First-principles data

Task: estimate the PET-MAD-S 1.6 (machine-learned potential) result for epsilon-FeSi (P213) (+1% biaxial strain in the (001) plane).
Answer: strain-induced change in total energy 2.620 meV atom⁻¹ and mean in-plane stress (negative in compression) 3.880 GPa

Q: What does SevenNet-l3i5 (machine-learned potential) give for the ruthenium arsenide RuAs<sub>4</sub> (#2)?
A: The ΔH<sub>f</sub> is -0.23 eV atom⁻¹.

Task: estimate the DFT-r2SCAN result for As1 Ca2 Cu2 Sb1 (#187) ((10-10) in-plane biaxial strain of -2.4%).
Answer: electronic DOS in a window of about ±0.2 eV centered on the Fermi energy 0.112 states/eV per atom, strain-induced change in total energy 10.30 meV atom⁻¹ and mean in-plane stress (negative in compression) -3.309 GPa

Task: estimate the DFT-PBEsol result for aluminum niobate (#65) (in the TiNbO<sub>4</sub> lattice) (remark: without LO-TO splitting).
Answer: top zone-centre optical mode 736 cm⁻¹

Task: estimate the HISS result for CoAl4 (R-3m).
Answer: theoretical band gap 0.00 eV

Q: What does DFT (LDA) give for MgAgSb (P63mc)?
A: The cell volume per atom is 21.4 Å^3/atom.
Experimentally, MgAgSb (I-4c2) has a volume of 22.27 Å³/atom (diffraction).

Q: What does RPA@PBEsol give for MnCo<sub>5</sub> intermetallic (#189) (remark: doubtful: it includes the strain energy of another functional's geometry)?
A: The ΔH<sub>f</sub> is 0.11 eV atom⁻¹.

Task: estimate the Stillinger-Weber (force field) result for Hg8 S7 Se1 (#156).
Answer: cell volume per atom 25.5 Å^3/atom

Q: What does DFT-r2SCAN give for WNi<sub>2</sub> intermetallic (#71)?
A: The electronic DOS in a window of about ±0.2 eV centered on the Fermi energy is 0.567 states/eV per atom, the mean magnitude of the group velocity on the Fermi surface is 4.356 10⁵ m/s, the modulus of rigidity (Hill average) is 110.1 GPa, the polycrystalline Young's modulus (Hill) is 291.3 GPa, the Poisson's ratio (Voigt–Reuss–Hill average) is 0.323 and the polycrystalline longitudinal sound velocity is 5.537 km/s.

Q: What does MACE-MPA-0 (machine-learned potential) give for Li2 S1 Te3 Tl2 (#5) ((001) in-plane biaxial strain of -0.5%)?
A: The cell volume per atom is 31.5 Å^3/atom.

Q: What does SevenNet-0 (machine-learned potential) give for Sr<sub>2</sub>EuAl intermetallic (#99)?
A: The cell volume per atom is 40.6 Å^3/atom.

Task: estimate the optB88-vdW result for NiAgAl intermetallic (#63) (remark: doubtful: it relaxed to a cell whose proportions differ from the given one's by over 8%).
Answer: cell volume per atom 14.7 Å^3/atom

Q: What does N12 give for IrPtAl<sub>2</sub> intermetallic (#65)?
A: The electronic DOS in a window of about ±0.2 eV centered on the Fermi energy is 0.238 states/eV per atom and the mean magnitude of the group velocity on the Fermi surface is 9.080 10⁵ m/s.

Task: estimate the DFT-r2SCAN result for ilmenite-type zinc metastannate (remark: doubtful: two programs disagree under PBEsol).
Answer: lattice parameter c 14.06 Å
Experimentally, it has a = 5.284, c = 14.091 Å (powder, X-ray diffraction).

Task: estimate the PBEsol+DMFT result for Ti<sub>8</sub>Zn<sub>3</sub>Pt intermetallic (#12).
Answer: largest screened d-shell local moment in the paramagnetic phase 0.120 μ_B, largest instantaneous d-shell moment m<sub>inst</sub> 1.680 μ_B and quasiparticle mass enhancement 1.171

Task: estimate the optB88-vdW result for HfTiLi intermetallic (#129).
Answer: electronic DOS in a window of about ±0.2 eV centered on the Fermi energy 1.039 states/eV per atom

Q: What does DFT (LDA) give for InGa<sub>5</sub>Bi<sub>6</sub> intermetallic (#156) (at a pressure of 2 GPa)?
A: The theoretical band gap is 0.00 eV.

Task: estimate the DFT (LDA) result for Ca4PBiBr2 (P2/m).
Answer: average electron effective mass 0.23 m_0

Q: What does DFT-HSE06 give for LuTaN2 (P63/mmc) (remark: without LO-TO splitting)?
A: The top zone-centre optical mode is 696 cm⁻¹.

Task: estimate the DFT-PBEsol result for the magnesium cadmium oxide MgCdO<sub>2</sub> (#122).
Answer: C<sub>33</sub> 123.6 GPa, C<sub>44</sub> 50.15 GPa, Poisson's ratio (Voigt–Reuss–Hill average) 0.377, polycrystalline longitudinal sound velocity 5.465 km/s, transverse sound velocity v<sub>t</sub> of the polycrystalline aggregate 2.426 km/s and Debye temperature Θ<sub>D</sub> from the average sound velocity 339.7 K

Task: estimate the HSE06+D3(BJ) result for the tin platinum molybdenum sulfide SnPtMo<sub>2</sub>S<sub>8</sub> (#187).
Answer: cell volume per atom 18.1 Å^3/atom

Q: What does r2SCAN+D4 give for the mercury magnesium telluride HgMg<sub>3</sub>Te<sub>4</sub> (#38) (under uniaxial strain of +2% in the [001] direction) (remark: doubtful)?
A: The direction-averaged optical dielectric constant is 6.365 and the long-wavelength index of refraction (isotropic average) is 2.523.

Task: estimate the DFT (LDA) result for Al2 Ge1 Si1 Ta8 (#89).
Answer: cell volume per atom 16.1 Å^3/atom

Task: estimate the r2SCAN+rVV10 result for Ga6 N5 P1 (#157).
Answer: hole conductivity effective mass (directional harmonic mean) 0.440 m_0

Q: What does DFT-r2SCAN give for As1 Fe4 Sb1 (#74)?
A: The volumetric mass density is 7.613 g cm⁻³, the average nearest-neighbor distance is 2.507 Å, the cell parameter a is 5.569 Å, the b-axis length is 5.570 Å, the lattice parameter c is 11.81 Å and the average bond length from As to its 9 closest atoms is 2.674 Å.

Q: What does MS2 give for the sodium silver indium selenide Na<sub>2</sub>AgInSe<sub>2</sub> (#187)?
A: The electronic DOS in a window of about ±0.2 eV centered on the Fermi energy is 0.139 states/eV per atom.

Task: estimate the HISS+SOC result for Pb4 Se3 Te1 (#160).
Answer: cell volume per atom 40.0 Å^3/atom

Task: estimate the revPBE0 result for Al1 Cl1 S1 (#156) (under uniaxial strain of +1.5% in the [1-100] direction).
Answer: theoretical band gap 5.66 eV

Task: estimate the PET-OMat-S (machine-learned potential) result for Y<sub>2</sub>Ir<sub>2</sub>Ag intermetallic (#71).
Answer: ΔH<sub>f</sub> -0.65 eV atom⁻¹

Q: What does DFT-r2SCAN give for RhAg<sub>2</sub>Ga intermetallic (#123)?
A: The cell volume per atom is 15.5 Å^3/atom.

Q: What does DFT-PBEsol give for BaHgS2 (R-3m)?
A: The C<sub>13</sub> is 25.27 GPa, the C<sub>33</sub> is 66.35 GPa, the C<sub>44</sub> is 0.87 GPa and the Poisson's ratio (Voigt–Reuss–Hill average) is 0.448.

Task: estimate the PET-OMat-S (machine-learned potential) result for the indium lead iodide In<sub>2</sub>PbI<sub>6</sub> (#146).
Answer: cell volume per atom 45.4 Å^3/atom